r2SCAN run on BaMn2Sb2 (I4/mmm, no. 139) (remark: not the ground state) finished: net magnetic moment = 1.64 μB per atom
LDA run on chalcopyrite CdGeAs2 (110) surface, 16.8 Å thick finished: ionization potential = 5.00 eV
LDA run on InGaAlAs3 (11-20) surface (P3m1, no. 156), 8.2 Å thick finished: electron affinity = 4.11 eV
PBE run on CdTeMoO6 (P-421m), sheet, 2 layers finished: electron affinity = 4.91 eV
PBE run on Ge3Si2C (010) surface (Cm, no. 8), 7.2 Å thick (remark: doubtful: it includes the strain energy of another functional's geometry) finished: surface energy = 0.94 J/m²
optB88-vdW run on TiS (P-6m2, no. 187) (remark: doubtful: it includes the strain energy of another functional's geometry) finished: formation energy = -1.69 eV per atom [experiment: TiS (P63/mmc): formation enthalpy -65 kcal/mol (298 K)]
r2SCAN+rVV10 run on Na4Br3Cl (Pm-3m, no. 221) finished: theoretical widest gap near the Fermi level = 4.953 eV, theoretical gap between filled and empty levels = 4.953 eV
PBE run on Al13Os4 (P-1, no. 2), Cd substituting for Al (site 7 of 7), 1 in every 26 substituted finished: substitution energy = 1.64 eV
HSE06@PBE run on HfGe2SiO8 (Cmmm, no. 65), N substituting for O (next to 2 Ge and 1 Hf), 6.25% N-doped finished: theoretical widest gap near the Fermi level = 1.787 eV, theoretical gap between filled and empty levels = 1.623 eV, net spin moment of the cell = 1 μB, largest spin moment on one atom = 0.261 μB
PBE run on Ba3Ti2SnO9 (Cmmm) finished: lattice constant a = 5.761 Å, lattice constant b = 17.28 Å, lattice constant c = 4.088 Å, density = 6.287 g/cm³, mean distance to the nearest neighbour = 2.174 Å, mean distance from Ti to its 6 nearest neighbours = 2.018 Å
LDA run on rhombohedral MoS2, 2D sheet, 1 ML finished: ionization potential = 6.16 eV [experiment: MoS2 (2H monolayer, P63/mmc): ionisation energy 6.02 eV (monolayer, UPS)]
PBEsol run on TiCo2Al (110) surface (P4/mmm, no. 123), 8.3 Å thick finished: density of states within about 0.2 eV of the Fermi level = 0.454 states/eV per atom
PBEsol run on Mo (111) surface (Im-3m, no. 229), 8.1 Å thick finished: surface energy = 3.38 J/m² [experiment: Mo (Im-3m): mean surface energy 1.96 J/m² (solid at melting point)]
HSE06@PBE run on Mg2CdZnO4 (P4mm), (110) surface, 8.9 Å film finished: electron affinity = 3.64 eV
PBE run on HfSe2 (001) surface (P21/c, no. 14), 6.5 Å thick finished: theoretical smallest direct gap = 1.233 eV [experiment: bulk HfSe2 (1T, P-3m1): smallest direct gap 2.02 eV (reflectivity)]
MACE-MPA-0 (machine-learned potential) run on B2 ZrRu (Pm-3m), W substituting for Zr, 1 in 16 finished: substitution energy = 2.22 eV
PBEsol run on A15 Nb3Sn (Pm-3n) (remark: doubtful) finished: density of states within about 0.4 eV of the Fermi level = 1.075 states/eV per atom
PBE run on Pb2SnSe3 (100) surface (Immm, no. 71), 4.3 Å thick finished: electron affinity = 3.30 eV
PBEsol run on Au4PbSiP2Sb2 (Amm2) finished: mean distance from Si to its nearest neighbour = 2.328 Å
PBE0@PBE run on SnO (Pmn21), sheet, 2 layers finished: theoretical smallest direct gap = 3.836 eV [experiment: bulk SnO (P4/nmm): smallest direct gap 2.27 eV]
PBEsol run on CuZr2, thin film exposing the (001) face, thickness ≈ 11 Å, Al substituted for the outermost Zr finished: mean distance to the nearest neighbour = 2.670 Å, height between the outermost atoms = 8.263 Å, distance from a replaced site to the nearest atom of the rest of the film = 2.522 Å
LDA run on WSSe (P-3m1) finished: theoretical smallest direct gap = 1.771 eV [experiment: WSSe (alloy, P63/mmc): optical gap 1.77 eV (1 layer, micro-photoluminescence peak)]
r2SCAN run on LiVO2 (R-3m, no. 166) finished: density of states within about 0.2 eV of the Fermi level = 0.512 states/eV per atom, mean Fermi velocity = 2.961 10⁵ m/s
r2SCAN run on Sr2PdO3 (Immm, no. 71) finished: formation energy = -2.32 eV per atom
PBEsol run on RhMnS4 (P21/c) finished: theoretical band gap = 0.00 eV
optB88-vdW run on YSc3InN5 (Imm2), (010) surface, 9.2 Å film finished: theoretical band gap = 0.77 eV
PET-OMat-S (machine-learned potential) run on Mo3TaS6Se2 (P3m1, no. 156), neutral Se-on-S antisite (site 1 of 6), vs. pure elements, 36 atoms/cell (remark: doubtful: it includes the strain energy of another functional's geometry) finished: formation energy = 0.40 eV
LDA run on Cu2InAlO4 (C2/m, no. 12) finished: elastic Debye temperature = 454.0 K
LDA run on MnFe2Si (110) surface (Fm-3m, no. 225), 5.8 Å thick finished: density of states within about 0.2 eV of the Fermi level = 1.147 states/eV per atom, spin polarisation near the Fermi level = 38.14 %, largest spin moment on one atom = 2.133 μB
PBE+D3(BJ) run on NbWS3Se (P3m1, no. 156), Br substituting for S (site 3 of 3), 16.7% Br-doped finished: density of states within about 0.4 eV of the Fermi level = 0.524 states/eV per atom
PBE run on zinc-blende NbN (110) surface, 11.8 Å thick finished: density of states within about 0.2 eV of the Fermi level = 0.539 states/eV per atom
AM05 run on NiCuAl (Imm2), (010) surface, 6.6 Å film finished: work function = 4.14 eV